Calculated properties

Formula, Symmetry, Case, experiment, Functional, Remark, Result
MoPt₃, I4/mmm, -, -, GGA-PBEsol, -, lattice constant a 3.864 Å; length of lattice vector c 7.995 Å; density 18.95 g cm⁻³; average nearest-neighbor distance 2.733 Å
CsGeP, P3m1, -, -, vdW-DF3-opt1, -, effective mass of electrons 0.28 m_0
YGa, Cmcm, -, -, HSE, -, density of states N(E) averaged over approximately E_F ± 0.2 eV 0.615 states/eV per atom; avg. Fermi velocity v_F 3.476 10⁵ m/s
BaMgB₂O₅, C2, (100) in-plane biaxial strain of -0.5%, -, r2SCAN+D3(BJ), -, V/N 13 Å³ per atom
In3SbSe2, I4/mmm, +2.4% uniaxial strain along [110], -, r²SCAN, without LO-TO splitting, highest optical phonon frequency at Γ 157 1/cm
Si5GeSn4, R3m, -, -, r2SCAN-L, -, density of states N(E) averaged over approximately E_F ± 0.2 eV 0.026 states/eV per atom
ordered CuGa₀.₅Al₀.₅Se₂, I-4, -, -, GGA-PBEsol, without LO-TO splitting, highest optical phonon frequency at Γ 342 1/cm
ordered Ge₀.₇₅Sn₀.₂₅, P-3m1, -, -, GGA-PBEsol, without LO-TO splitting, highest optical phonon frequency at Γ 268 1/cm
MoRu3, Pm-3m, -, -, WC, -, density of states N(E) averaged over approximately E_F ± 0.4 eV 0.943 states/eV per atom
RbCdSbBr₂Cl₄, C2, -, -, GGA-PBEsol, doubtful, hole effective mass m_h* harmonically averaged over directions 4.325 m_0
Y6Pd2LiHg3, I4mm, -, -, GAM, -, theoretical E_g 0.0 eV
SrScAgTe₃, Cmcm, -, -, MACE-MPA-0+D3(BJ) (machine-learned potential), -, V/N 28 Å³ per atom
RbO2Cl, Cmcm, -1% biaxial strain in the (001) plane, -, N12-SX, -, "theoretical direct gap E_g,dir 4.835 eV"
Ca3Zn, Pm-3m, on the lattice of Ca3Mg, -, r²SCAN, without LO-TO splitting, highest optical phonon frequency at Γ 193 1/cm
orthorhombic bismuth orthovanadate, -, -, "BiVO4 (monoclinic scheelite (clinobisvanite), C2/c): highest zone-centre phonon 826 cm⁻¹ (powder, Raman spectroscopy)", r2SCAN+D3(BJ), without LO-TO splitting, highest optical phonon frequency at Γ 894 1/cm
Pd₃Cu₂, R-3m, under an applied pressure of 8 GPa, -, EAM (force field), -, V/N 13 Å³ per atom
Li₃Tl, Fm-3m, (111) in-plane biaxial strain of +1%, -, MS1, -, density of states N(E) averaged over approximately E_F ± 0.2 eV 0.373 states/eV per atom; avg. Fermi velocity v_F 8.834 10⁵ m/s; energy relative to the unstrained structure 0.367 meV/atom; average of the two in-plane principal stresses (tension taken as positive) 0.779 GPa
ZnLa₃O, Pm-3m, -, -, GGA-PBEsol, -, enthalpy of formation -1.3 eV per atom
MgCd₂S₃, P-3m1, -, -, PET-OMAD-S (machine-learned potential), -, mean κ_lat (T = 300 K) 1.871 W/m-K; lattice contribution to the thermal conductivity normal to the c axis at 300 K 1.932 W/m-K; c-axis component of the lattice thermal conductivity tensor at 300 K 1.749 W/m-K; directionally averaged lattice thermal conductivity at 300 K without isotope scattering 1.878 W/m-K
r-boron nitride, R3m, -, BN (F-43m): volume 5.91 Å³/atom (diffraction), r2SCAN+rVV10, -, V/N 9 Å³ per atom
CsCl₃, R-3m, -, -, HSE, -, theoretical E_g 4.0 eV
Mo₂Si, I4/mcm, -, -, PBEsol+DMFT, -, maximum dynamically screened moment of a d shell in the paramagnetic state 0.106 μ_B; maximum short-time (τ = 0) d-shell moment 1.764 μ_B; quasiparticle mass enhancement 1/Z 1.121
BaAu₂SiTe₄, I222, -, -, r²SCAN, -, V/N 34 Å³ per atom
ordered Cs₀.₅K₀.₅BeBr₃, Cm, -, -, GGA-PBEsol, -, highest zone-center phonon frequency of the computed cell 542.8 1/cm; CsBeBr₃–KBeBr₃ mixing energy (Cmc21 endmembers as reference) 1.604 meV/atom; hole effective mass m_h* harmonically averaged over directions 1.868 m_0